{"compound": "Rb2CaMgBi2", "space_group": "P-4m2", "method": "PET-OMat-S (machine-learned potential)", "remark": "without LO-TO splitting", "highest-frequency Γ mode without LO–TO splitting [cm^-1]": 193}
{"compound": "SrLaAg₂Ga₂", "space_group": "P3̄m1", "system": "uniaxial strain ∥ [112̄0]: -1.2%", "method": "PBEsol", "remark": "doubtful: it relaxed to a cell whose proportions differ from the given one's by over 8%; without LO-TO splitting", "highest-frequency Γ mode without LO–TO splitting [cm^-1]": 164}
{"compound": "LaRhP", "space_group": "I4₁md", "method": "MACE-MPA-0 (machine-learned potential)", "remark": "without LO-TO splitting", "highest-frequency Γ mode without LO–TO splitting [cm^-1]": 258}
{"compound": "MgRuGa", "space_group": "Pmmm", "method": "r2SCAN", "remark": "without LO-TO splitting", "highest-frequency Γ mode without LO–TO splitting [cm^-1]": 317}
{"compound": "TiCu₄Al", "space_group": "Cmmm", "method": "r2SCAN", "remark": "without LO-TO splitting", "highest-frequency Γ mode without LO–TO splitting [cm^-1]": 318}
{"compound": "α-VIr", "space_group": "Cmmm", "system": "uniaxial strain ∥ [100]: -0.5%", "method": "SG4", "remark": "without LO-TO splitting", "highest-frequency Γ mode without LO–TO splitting [cm^-1]": 344}
{"compound": "Na2MgHgF6", "space_group": "R3", "method": "PET-MAD-S 1.6 (machine-learned potential)", "remark": "without LO-TO splitting", "highest-frequency Γ mode without LO–TO splitting [cm^-1]": 470}
{"compound": "ScRhNi₂", "space_group": "P4/mmm", "system": "in the unit cell of ScRhPt₂", "method": "HSE06", "remark": "without LO-TO splitting", "highest-frequency Γ mode without LO–TO splitting [cm^-1]": 205}
{"compound": "InGeGaTe₃", "space_group": "I4mm", "method": "PBEsol", "remark": "without LO-TO splitting", "highest-frequency Γ mode without LO–TO splitting [cm^-1]": 137}
{"compound": "CdSnS2", "space_group": "P4/mmm", "method": "optB88-vdW", "remark": "without LO-TO splitting", "highest-frequency Γ mode without LO–TO splitting [cm^-1]": 186}
{"compound": "Sc₆As₂PS₃", "space_group": "C2/m", "method": "PET-OMAD-S (machine-learned potential)", "remark": "without LO-TO splitting", "highest-frequency Γ mode without LO–TO splitting [cm^-1]": 343}
{"compound": "alpha-HgS", "system": "applied [0001]–[11̄00] shear of +2.25%", "method": "SevenNet-l3i5+D3(BJ) (machine-learned potential)", "remark": "without LO-TO splitting", "highest-frequency Γ mode without LO–TO splitting [cm^-1]": 329, "observed": "unstrained HgS (cinnabar, P3121): highest zone-centre phonon 347.6 cm⁻¹ (powder, Raman spectroscopy)"}
{"compound": "CaBi₂ZrO₆", "space_group": "R3̄", "method": "r2SCAN", "remark": "without LO-TO splitting", "highest-frequency Γ mode without LO–TO splitting [cm^-1]": 661}
{"compound": "awaruite (Ni₃Fe)", "system": "(001) biaxial strain, ε = +2.4%", "method": "PBEsol", "remark": "without LO-TO splitting", "highest-frequency Γ mode without LO–TO splitting [cm^-1]": 283}
{"compound": "Rh", "space_group": "R3̄m", "method": "PBEsol", "remark": "without LO-TO splitting", "highest-frequency Γ mode without LO–TO splitting [cm^-1]": 236}
{"compound": "BeZn₅Se₆", "space_group": "P3m1", "method": "PET-MAD-S 1.6 (machine-learned potential)", "remark": "without LO-TO splitting", "highest-frequency Γ mode without LO–TO splitting [cm^-1]": 523}
{"compound": "BaGe3Si", "space_group": "I4mm", "method": "PBEsol", "remark": "without LO-TO splitting", "highest-frequency Γ mode without LO–TO splitting [cm^-1]": 250}
{"compound": "Cu2Ga3", "space_group": "P-3m1", "method": "r2SCAN", "remark": "without LO-TO splitting", "highest-frequency Γ mode without LO–TO splitting [cm^-1]": 232}
{"compound": "Rh₅Cu", "space_group": "P4/mmm", "system": "external pressure of 16 GPa", "method": "PET-OMat-S (machine-learned potential)", "remark": "without LO-TO splitting", "highest-frequency Γ mode without LO–TO splitting [cm^-1]": 281}
{"compound": "W2Nb5", "space_group": "R-3m", "system": "on the lattice of Ta2Nb5", "method": "PBEsol", "remark": "without LO-TO splitting", "highest-frequency Γ mode without LO–TO splitting [cm^-1]": 226}
{"compound": "Nb₂O₅", "space_group": "Fdd2", "method": "PBEsol", "remark": "without LO-TO splitting", "highest-frequency Γ mode without LO–TO splitting [cm^-1]": 988, "observed": "Nb2O5 (H, P2/m): highest zone-centre phonon 995 cm⁻¹ (298 K)"}
{"compound": "In4SnSb", "space_group": "P4mm", "method": "r2SCAN", "remark": "without LO-TO splitting", "highest-frequency Γ mode without LO–TO splitting [cm^-1]": 123}
{"compound": "Cd3Zn2S4Se", "space_group": "R3m", "system": "-1.5% uniaxial strain along [11-20]", "method": "HSE06", "remark": "without LO-TO splitting", "highest-frequency Γ mode without LO–TO splitting [cm^-1]": 332}
{"compound": "Ga₂Se₂S", "space_group": "Cm", "system": "(100) biaxial strain, ε = -1.5%", "method": "PET-OMAD-S+D3(BJ) (machine-learned potential)", "remark": "without LO-TO splitting", "highest-frequency Γ mode without LO–TO splitting [cm^-1]": 350}